{"compound": "cubic Au3 La3 Sb4", "space_group": "I-43d, No. 220", "system": "silver substitutional on gold (AgAu), 1/12 substitution", "method": "HSE", "computed widest gap near the Fermi level [eV]": 0.853, "computed gap between filled and empty levels [eV]": 0.853, "expt.": "undoped Au3 La3 Sb4 (I-43d): band gap = 0.15 eV (polycrystal, optical reflectivity)"}
{"compound": "monoclinic C3 Si2 Ti1", "space_group": "Cm, No. 8", "system": "bismuth substitutional on silicon (BiSi) (site 1 of 4), 1/16 substitution", "method": "GGA-PBEsol", "computed widest gap near the Fermi level [eV]": 1.431, "computed gap between filled and empty levels [eV]": 0.000}
{"compound": "orthorhombic Be1 Te2 Zn1", "space_group": "Pmc2_1, No. 26", "method": "DD-RSH-CAM", "computed widest gap near the Fermi level [eV]": 2.671, "computed gap between filled and empty levels [eV]": 2.671}
{"compound": "monoclinic Ge1 O6 Si2", "space_group": "C2/c, No. 15", "method": "DSH", "computed widest gap near the Fermi level [eV]": 9.755, "computed gap between filled and empty levels [eV]": 9.755}